Simulation summary

DFT-PBEsol run on HfNbMo2N4 (P-3m1), P-3m1 order with 0% unlike pairs finished: volume = 10 Å³ per atom
DFT-r2SCAN run on CdPbP2 (No. 115) finished: volume = 27 Å³ per atom
DFT-PBEsol run on marcasite rhodium pernitride, -0.8% uniaxial strain along [010] finished: volume = 9 Å³ per atom
DFT-r2SCAN run on ordered Si0.5Ge0.5 (No. 51) finished: volume = 21 Å³ per atom
DFT-HSE06 run on Mg2SnSe4 (No. 227), -0.8% biaxial strain in the (001) plane finished: volume = 24 Å³ per atom
DFT-HSE06 run on RbIF (No. 139) finished: volume = 31 Å³ per atom
EAM (force field) run on Ta5W3 (No. 155), +1% uniaxial strain along [0001] finished: volume = 17 Å³ per atom
DFT (LDA) run on Ag4Pb (No. 166) finished: volume = 19 Å³ per atom
PET-OMat-S (machine-learned potential) run on PdNi3Au3In5 (No. 156) finished: volume = 20 Å³ per atom
rVV10 run on C4N5Se3 (P-1), +2% biaxial strain in the (001) plane finished: volume = 15 Å³ per atom
MACE-MPA-0 (machine-learned potential) run on Au8Zn2Cd (No. 12) finished: volume = 18 Å³ per atom
PET-OMat-S (machine-learned potential) run on ordered Hf2In0.5Ga0.5 (No. 65), +2.4% uniaxial strain along [010] finished: volume = 21 Å³ per atom
DFT-PBEsol run on Ru2Ir9Co (No. 123), at 3 GPa finished: volume = 14 Å³ per atom
DFT-PBEsol run on Ag2Cu4Pt3Sn3 (P3m1) finished: volume = 16 Å³ per atom
MACE-MPA-0 (machine-learned potential) run on LaYTa2O8 (No. 82) finished: volume = 14 Å³ per atom
DFT-HSE06 run on ZnY2SnN4 (I-42m) finished: volume = 16 Å³ per atom
DFT-PBEsol run on V8Re (No. 139) finished: volume = 13 Å³ per atom
PBEsol+D3(BJ) run on potassium hydride (No. 225) finished: volume = 20 Å³ per atom [experiment: volume = 23.15 Å³/atom (diffraction)]
mBEEF run on Ca4Zr3O10 (No. 139) finished: volume = 14 Å³ per atom
DFT-PBEsol run on Y2SnTe4 (No. 8), at 1.5 GPa finished: volume = 32 Å³ per atom
MACE-MPA-0 (machine-learned potential) run on Y3MnAl3Pb2 (P-62m) finished: volume = 23 Å³ per atom
r2SCAN+rVV10 run on C18H18Cl2N2O2 (P-1) finished: volume = 10 Å³ per atom [experiment: volume = 10.47 Å³/atom (295 K, diffraction)]
BLYP run on SrAg2SnS4 (I222), -0.8% uniaxial strain along [010] finished: volume = 28 Å³ per atom
DFT-r2SCAN run on HfZrAg (No. 107) finished: volume = 21 Å³ per atom